WZ indium phosphide, shear strain of +3% between the [11-20] and [0001] directions by Vashishta (force field) -> lowest optical phonon frequency at Γ (imaginary shown as negative) 71.60 cm-1
Ga2AlP2As (Cm), ε_[100] = +0.8%, uniaxial by DFT-PBEsol -> lowest optical phonon frequency at Γ (imaginary shown as negative) 64.05 cm-1
bismuth oxysulfide (Bi2O2S) (Pnnm), ε_[001] = +1%, uniaxial by DFT-r2SCAN -> average volume per atom 18.1 Å3/atom
InGaAs2O8 (C2) by r2SCAN+D3(BJ)-ATM -> ΔE_f -1.57 eV per atom
TiSTe (P-6m2), external pressure of 4.5 GPa by HSE06+D3(BJ) -> net magnetization 0.06 μB/atom
γ-indium monoselenide (R3m), ε_[1-100] = -1%, uniaxial by HSE06+D3 -> computed band gap 1.30 eV [lab value: unstrained InSe (γ, R3m): band gap = 1.25 eV (single crystal, 298 K, PL peak energy, exfoliated multilayer flake about 20 nm thick, photoluminescence)]
indium vanadate (InVO4) (P2/c), same cell size and shape as InTaO4 by DFT-PBEsol -> computed minimum direct band gap 1.545 eV
NbNi (Cmcm) by DFT-PBEsol -> Poisson's ratio (Voigt–Reuss–Hill average) 0.417, polycrystalline longitudinal elastic wave velocity v_l 5.320 km/s, polycrystalline shear wave velocity 2.009 km/s, Debye temperature Θ_D from the average sound velocity 281.6 K
Cs2CaH2F2 (I4/mmm), external pressure of 2 GPa by DFT (LDA) -> average high-frequency dielectric constant 3.005, directionally averaged long-wavelength refractive index 1.734, optical anisotropy Δn (n_e − n_o) -0.014
HfZrTiS6 (P3m1) by SevenNet-0 (machine-learned potential) (remark: doubtful: it includes the strain energy of another functional's geometry) -> ΔE_f -1.43 eV per atom
silver orthotellurate (Ag6TeO6) (R-3) by DFT-PBEsol -> ΔE_f -0.37 eV per atom
Hf2TiC2 (R-3m) by DFT-PBEsol -> basal-plane resistivity scaling figure of merit (ρ_0λ) 15.54 10⁻¹⁶ Ω m², out-of-plane (c-axis) ρλ product 28.95 10⁻¹⁶ Ω m², Poisson's ratio (Voigt–Reuss–Hill average) 0.266, polycrystalline longitudinal elastic wave velocity v_l 5.266 km/s, polycrystalline shear wave velocity 2.973 km/s, Debye temperature Θ_D from the average sound velocity 412.7 K
RbK4CuSb2 (R-3m) by vdW-DF3-opt1 -> ΔE_f -0.42 eV per atom
FeC2N2S2 (C2/m) by rVV10 (remark: not the ground state) -> DOS near E_F (about ±0.4 eV) 0.425 states/eV per atom, spin polarisation near the Fermi level -73.68 %, highest spin moment of any atom 3.235 μB [lab value: ordered moment = 4.95 μB (for Fe, 10 K, neutron powder diffraction)]
quicklime (CaO) (P63/mmc) by r2SCAN+SOC -> computed minimum direct band gap 3.988 eV [lab value: CaO (NaCl structure, Fm-3m): smallest direct gap = 6.88 eV (2 K, at X)]
MgScCo3Ni (R3m) by PET-OMat-S (machine-learned potential) -> polycrystalline shear wave velocity 3.055 km/s, Debye temperature Θ_D from the average sound velocity 427.3 K
RhAl3 (C2/c) by PET-OMAD-S (machine-learned potential) (remark: without LO-TO splitting) -> top zone-centre optical mode 409 cm-1
TiRu7 (Fm-3m) by MACE-MPA-0 (machine-learned potential) -> polycrystalline longitudinal elastic wave velocity v_l 6.477 km/s, polycrystalline shear wave velocity 3.574 km/s, Debye temperature Θ_D from the average sound velocity 490.0 K
CsVI3 (P63/mmc) by B3LYP (remark: not the ground state; without LO-TO splitting) -> top zone-centre optical mode 207 cm-1
HfSe2BrCl (P1) by DFT (LDA) (remark: doubtful) -> average electron effective mass 0.99 mₑ
MgInAlTe4 (I-4) by PET-OMat-S (machine-learned potential) -> ΔE_f -0.55 eV per atom
RhInBr6 (C2) by DFT (LDA) (remark: without LO-TO splitting) -> top zone-centre optical mode 272 cm-1
LaZn2InGe (Imm2) by DFT (LDA) -> DOS near E_F (about ±0.2 eV) 0.365 states/eV per atom
aluminum niobate (AlNbO4) (Pnc2) by WC -> computed minimum direct band gap 3.307 eV
HfZr2C3 (P3m1), -1.6% biaxial strain in the (0001) plane by DFT-HSE06 (remark: without LO-TO splitting) -> top zone-centre optical mode 702 cm-1
SbTeCl (C2/m), same cell size and shape as SbSeCl by HSE03 -> computed band gap 0.24 eV
Li2AgSO4F (P-42m) by DFT-r2SCAN -> ΔE_f -1.75 eV per atom
La2RhSe (R-3m) by DFT (LDA) -> DOS near E_F (about ±0.2 eV) 0.545 states/eV per atom, Fermi velocity averaged over the Fermi surface 4.556 10⁵ m/s
Rb2AsCl5 (I4mm), on the lattice of Rb2AsBr5 by DFT-HSE06 -> computed band gap 4.28 eV
TaRu2 (Cmmm) by PET-OMat-S (machine-learned potential) (remark: without LO-TO splitting) -> top zone-centre optical mode 208 cm-1
Ba4Ge2SeS7 (P1) by DFT-PBEsol -> average volume per atom 27.1 Å3/atom
Ca2SCl2 (P-3m1) by HSE06+D3(BJ) -> average volume per atom 24.6 Å3/atom